Compound; Space group; System; Method; Remark; Result; lab value
Ni₃In; P6₃/mmc; (0001) surface plane, film thickness 10.4 Å; HSE; doubtful: it includes the strain energy of another functional's geometry; surface energy 1.0 J/m^2; -
FeCo₂Al₄; I4/mmm; neutral xenon interstitial, simulation box of 28 atoms; GGA-PBEsol; -; largest displacement of a host atom 0.475 angstrom; -
Mg₄RhAu₂Ag; R3̄m; cadmium-on-magnesium substitution (next to 3 Ag, 4 Au, 6 Mg and 1 Rh), substitution level 1/16; r²SCAN; -; substitution energy E_sub 0.6 eV; -
MoSnSe₄; Pmmn; -; r2SCAN-L; -; density of states within about 0.4 eV of the Fermi energy 0.479 states/eV per atom; -
Ta₂N; P3̄1m; lithium-on-tantalum substitution, substitution level 1/18; r2SCAN+SOC; -; density of states within about 0.4 eV of the Fermi energy 0.302 states/eV per atom; -
Nb₄N₅; I4/m; -; r²SCAN; -; density of states within about 0.4 eV of the Fermi energy 0.222 states/eV per atom; -
MgLa₂MnO₆; R3̄; -; GGA-PBEsol; -; V/N 11 Å³/atom; -
Sr₂Bi₂O₂Se₃; C2/m; (010) surface plane, film thickness 4.1 Å; HSE; -; electron affinity (EA) 2.6 eV; -
Ni₇Ge; P6̄m2; cobalt-on-nickel substitution (site 1 of 3), 7.14% Co-doped; AM05; -; "density of states within about 0.4 eV of the Fermi energy 1.304 states/eV per atom; spin polarization near the Fermi level -40.70 %; net spin magnetisation per cell 6.231 μ_B; maximum atom-resolved spin moment 1.772 μ_B"; -
KMgCl3; P4/mbm; Se substituting for Cl (4-fold site), 1 in 24; r2SCAN+D3(BJ); -; "net spin magnetisation per cell 1 μ_B; maximum atom-resolved spin moment 0.611 μ_B"; -
Pt₂AuSn₆; P3̄1m; (101̄0) surface plane, film thickness 17.3 Å; OFR2; -; workfunction 4.3 eV; -
VMo₂B₂; P4/mbm; -; r²SCAN; -; V/N 11 Å³/atom; -
Y₄Co₂NiGa; Pmm2; -; GGA-PBEsol; -; average distance between Ni and its 2 nearest neighbours 2.406 angstrom; -
TiS; P-6m2; -; MS0; -; density of states within about 0.4 eV of the Fermi energy 0.235 states/eV per atom; -
B₄PAsSb₂; I4̄2m; tellurium-on-antimony substitution, substitution level 1/8; HSE; -; "calculated largest gap near E_F 1.190 eV; calculated energy separation between the highest filled and lowest empty states 0.000 eV"; -
NaInSe2; R-3m; -; r²SCAN; -; V/N 24 Å³/atom; volume 23.79 Å³/atom (diffraction)
Ga8P5Sb3; Pm; neutral P-on-Ga antisite (site 7 of 8), 32-atom cell; HSE; -; "calculated largest gap near E_F 0.796 eV; calculated energy separation between the highest filled and lowest empty states 0.796 eV"; -
Rb₂PbSnGeSe₄; Cm; -; GGA-PBEsol; doubtful: two programs disagree under PBEsol; harmonic mean of the directional hole effective masses 0.334 mₑ; -
Ca2N2I; C2/c; (010) surface, 4.1 Å film; r²SCAN; -; density of states within about 0.2 eV of the Fermi energy 0.401 states/eV per atom; -
Ti₅Rh₃; P6₃/mcm; neutral vacancy on the rhodium sublattice, simulation box of 32 atoms; LDA; -; density of states within about 0.4 eV of the Fermi energy 1.335 states/eV per atom; -
InGa₃TeSe₃; Cm; two-dimensional crystal, 2L; r2SCAN+D4; doubtful; electron affinity (EA) 4.2 eV; -
TaMoS₃Se; P3̄m1; neutral vacancy on the molybdenum sublattice, 36 atoms per supercell, pure elements as reference; r²SCAN; doubtful: it includes the strain energy of another functional's geometry; formation energy 5.9 eV; -
Rh₄Zn₂SnSi; P4/mmm; neutral carbon interstitial, simulation box of 32 atoms; HSE; -; density of states within about 0.4 eV of the Fermi energy 0.217 states/eV per atom; -
LiLaSn₂; Cmcm; lutetium-on-lanthanum substitution, 25% Lu-doped; PBEsol+D3(BJ); doubtful: the cells may differ in a second way, such as a distortion that only some of them made, so their differences needn't come from the stated change; density of states within about 0.4 eV of the Fermi energy 0.299 states/eV per atom; -
Mg₂Sc₆O; Fm3̄m; lithium-on-magnesium substitution, substitution level 1/8; r²SCAN; -; density of states within about 0.4 eV of the Fermi energy 1.049 states/eV per atom; -
K₂PbSn₂Se₄; C2/m; (010) surface plane, film thickness 8.3 Å; HSE; -; calculated smallest valence-to-conduction band gap at the same k-point 2.004 eV; -
HfTiSe4; P-3m1; Nb substituting for Hf, 1 in 6; r2SCAN+D3(BJ)-ATM; -; calculated energy separation between the highest filled and lowest empty states 0.000 eV; -
AuCu₂Zn; Pmm2; (110) surface plane, film thickness 4.3 Å; r²SCAN; -; "mean distance to the closest neighbouring atom 2.519 angstrom; slab thickness between the outermost nuclei 2.442 angstrom; shortest interatomic distance 2.435 angstrom"; -
TiPd₃; I4/mmm; (100) surface plane, film thickness 7.7 Å; r²SCAN; -; workfunction 4.4 eV; -
tetragonal Mg₂CoH₅; -; neutral vacancy on the hydrogen sublattice (site 2 of 2), simulation box of 32 atoms; r2SCAN+SOC; -; calculated energy separation between the highest filled and lowest empty states 0.000 eV; -
BaAu₂Sn; P6₃/mmc; -; optB88-vdW; -; density of states within about 0.4 eV of the Fermi energy 0.537 states/eV per atom; -
Hf₂Zn₂Ga; Cmmm; -; r2SCAN+SOC; -; V/N 17 Å³/atom; -